Calculated properties

When TaRu2 in I4/mmm is calculated with r²SCAN, the mean atomic volume is 15.1 A^3/atom.
When Cs2MoBr5 in P4/mmm is calculated with SCAN (remark: not the ground state), the largest on-site spin moment is 2.566 μ_B.
When CaSe3 in Cmcm is calculated with GGA-PBEsol, the highest Gamma-point phonon wavenumber of the calculated cell is 270.1 cm⁻¹.
When orthorhombic CaAg3Zn2 in No. 65 is calculated with GGA-PBEsol, the intrinsic resistivity at 300 K is 9.6 μΩ cm.
When tetragonal Mg2SeTe in No. 122 ((001) plane strained biaxially by +1.2%) is calculated with r²SCAN, the mean atomic volume is 30.0 A^3/atom.
We ran BEEF-vdW on monoclinic selenium disulfide in No. 5 (remark: doubtful: it relaxed to a cell whose proportions differ from the given one's by over 8%) and found that its calculated band gap Eg is 2.04 eV.
We ran HSE on tetragonal SrCaLa4In2N2 in No. 139 (+3.6% [110] uniaxial strain) and found that its lowest Γ-point phonon frequency excluding acoustic modes (imaginary reported as negative) is -145.7 cm⁻¹.
We ran HSE on rhombohedral MgHgZn3Se5 in No. 160 and found that its calculated band gap Eg is 1.32 eV.
When rhombohedral NbTa2C2 in No. 166 (constrained to the NbV2C2 lattice) is calculated with vdW-DF3-opt1, the N(E) within ~0.2 eV of EF is 0.297 states/eV per atom.
When tetragonal InGaTe2 in No. 123 (at a pressure of 3 GPa) is calculated with r2SCAN+rVV10, the N(E) within ~0.2 eV of EF is 0.414 states/eV per atom.
When In3GaAs2Bi2 in Pmm2 is calculated with GGA-PBEsol (remark: metallic, and in good metals electrons carry most of the heat; the lattice part leaves out scattering by electrons, so may be too high), the lowest Γ-point phonon frequency excluding acoustic modes (imaginary reported as negative) is 27.28 cm⁻¹, the lattice thermal conductivity at room temperature, averaged over x, y and z is 3.438 W/(m K) and the direction-averaged lattice contribution to the thermal conductivity at room temperature with every element isotopically pure is 3.441 W/(m K).
We ran WC on Cs2Li2SSe in P4mm (remark: doubtful) and found that its average electron effective mass is 0.60 m_e.
We ran GGA-PBEsol on orthorhombic BaSrMg in No. 74 and found that its N(E) within ~0.2 eV of EF is 1.396 states/eV per atom, its Voigt–Reuss–Hill shear modulus is 6.50 GPa, its aggregate Young's modulus Y (VRH) is 16.83 GPa, its intraband plasma frequency ωp (isotropic average) is 2.358 eV, its direction-averaged ρλ is 26.43 10⁻¹⁶ Ω m² and its VRH Poisson's ratio is 0.295.
When ScPt2In in P63/mmc is calculated with HSE (remark: doubtful: it includes the strain energy of another functional's geometry), the formation enthalpy is -1.07 eV atom⁻¹.
When rhombohedral InAl4PAs4 in No. 160 is calculated with HSE, the calculated smallest valence-to-conduction band gap at the same k-point is 1.901 eV.
When hexagonal YCo3B2 in No. 191 (at a pressure of 15 GPa) is calculated with r²SCAN, the length of lattice vector a is 4.907 angstrom, the c lattice constant is 2.890 angstrom, the ρ is 7.917 g/cm³, the mean nearest-neighbor separation is 2.158 angstrom, the distance from cobalt to the closest atom in its first coordination shell is 2.024 angstrom and the longest Co–X distance (X = first-shell neighbor) is 2.024 angstrom. When YCo3B2 (P6/mmm) at ambient pressure is measured, a = 5.033, c = 3.037 Å (polycrystal, powder XRD).
We ran r2SCAN+rVV10 on tetragonal Nb2FePtSn2 in No. 122 ((100) plane strained biaxially by -3%) and found that its ΔE vs. the undeformed cell is 32.83 meV/atom and its mean in-plane normal stress in the tension-positive convention is -9.592 GPa.
When orthorhombic AlGa3AsSb3 in No. 25 is calculated with HSE, the formation enthalpy is -0.31 eV atom⁻¹.
When monoclinic barium tritelluride in No. 12 is calculated with GGA-PBEsol (remark: without LO-TO splitting), the highest Γ-point phonon frequency is 127 cm⁻¹.
We ran r2SCAN+rVV10 on InGeCrF6 in P3 (remark: doubtful) and found that its net spin moment is 0.33 μB per atom.
We ran r²SCAN on monoclinic Ag2SiSe3 in No. 14 (-2.4% [010] uniaxial strain) and found that its mean atomic volume is 24.2 A^3/atom.
We ran PET-OMat-S (machine-learned potential) on hexagonal Ca3AuAl3Ge2 in No. 189 and found that its formation enthalpy is -0.63 eV atom⁻¹.
When cubic ScNbRu4 in No. 216 is calculated with r²SCAN, the N(E) within ~0.2 eV of EF is 1.079 states/eV per atom.
When orthorhombic Ca3SnF2 in No. 63 ((001) plane strained biaxially by +0.8%) is calculated with r²SCAN, the ΔE vs. the undeformed cell is 0.721 meV/atom and the mean in-plane normal stress in the tension-positive convention is 0.625 GPa.